Simulation summary

r2SCAN run on Pb₄SnSSe₄ (R3m), P(S), site fraction 1/4 finished: lattice constant a = 4.296 Å, lattice constant c = 52.98 Å, mean distance from the doped site to its 6 nearest neighbours = 2.894 Å, change in volume per atom = -0.776 %
r2SCAN run on Ti₆V₂CN₃ (Cm), Zr(Ti) (site 1 of 6), site fraction 1/18 finished: lattice constant a = 9.739 Å, lattice constant b = 4.034 Å, lattice constant c = 8.473 Å, mean distance from the doped site to its 3 nearest neighbours = 2.190 Å, change in volume per atom = 1.359 %
r²SCAN+D3(BJ) run on zirconium ditelluride (ZrTe₂) (P6₃mc), Sb(Te) (site 2 of 2), site fraction 1/16 finished: lattice constant a = 3.977 Å, lattice constant c = 13.60 Å, mean distance from the doped site to its 3 nearest neighbours = 2.890 Å, change in volume per atom = -1.391 %
PBEsol run on AgZnTe₂, (110)-oriented slab, thickness ≈ 9 Å finished: lattice constant a = 7.444 Å, lattice constant b = 7.444 Å, mean distance to the nearest neighbour = 2.601 Å, height between the outermost atoms = 7.198 Å
r2SCAN run on Ta5Ru (Cmmm) finished: lattice constant a = 4.647 Å, lattice constant b = 13.76 Å, lattice constant c = 3.223 Å, density = 16.21 g/cm³, mean distance to the nearest neighbour = 2.778 Å, shortest distance between two atoms = 2.748 Å
PBEsol run on La₃Y₂ScO₉ (Cm), Ti(Y) (site 2 of 2), site fraction 1/4 finished: lattice constant a = 18.56 Å, lattice constant b = 3.889 Å, lattice constant c = 5.927 Å, change in volume per atom = -1.661 %
r2SCAN run on Y₈P₄Se₃ (C2/m) finished: lattice constant a = 11.35 Å, lattice constant b = 11.37 Å, lattice constant c = 8.027 Å
r2SCAN run on Cd2SeTe (P3m1), Zn substituting for Cd (next to 1 Se and 3 Te), 1 in 16 finished: lattice constant a = 4.471 Å, lattice constant c = 14.58 Å, mean distance from the doped site to its 4 nearest neighbours = 2.608 Å, change in volume per atom = -1.333 %
r2SCAN run on ZrTi₂N (Cmmm) finished: lattice constant a = 4.664 Å, lattice constant b = 8.495 Å, lattice constant c = 3.057 Å
HSE06 run on chalcopyrite cadmium silicon arsenide (I4̄2d), N(As), site fraction 1/16 finished: lattice constant a = 5.874 Å, lattice constant c = 10.67 Å, mean distance from the doped site to its 4 nearest neighbours = 2.140 Å, change in volume per atom = -4.118 %
r2SCAN run on TiTa₂Nb₅ (I4/mmm), vanadium substituting for titanium, site fraction 1/4 finished: lattice constant a = 4.657 Å, lattice constant c = 13.13 Å, mean distance from the doped site to its 8 nearest neighbours = 2.797 Å, change in volume per atom = -0.587 %
PBEsol run on A15 Cr₃Pt finished: lattice constant a = 4.617 Å, density = 11.85 g/cm³, mean distance to the nearest neighbour = 2.376 Å, mean distance from Cr to its 14 nearest neighbours = 2.683 Å; vs experimental value: a = 4.712 Å (diffraction)